First-principles data

Within PBE, cubic nickel (Ni) (Fm-3m) is found to have an elastic stiffness c12 of 159.2 GPa, an elastic stiffness c44 of 130.7 GPa, a max. atomic spin moment ms of 0.643 μB, a VRH Poisson's ratio of 0.293, a polycrystalline P-wave velocity of 6.036 km s⁻¹ and a transverse elastic wave velocity in the polycrystal of 3.264 km s⁻¹. In the lab, Ni (Fm-3m) shows a C12 of 154.9 GPa (single crystal, 300 K), a C44 of 125 GPa (cubic, single crystal, 298 K), an ordered moment of 0.6 μB (for Ni, reduced to saturation at 0 K), a Poisson's ratio of 0.312 (polycrystal, 293 K, soft), a longitudinal speed of sound of 5.79 km/s (polycrystal) and a transverse speed of sound of 3078 m/s (293 K, unmagnetised, hard).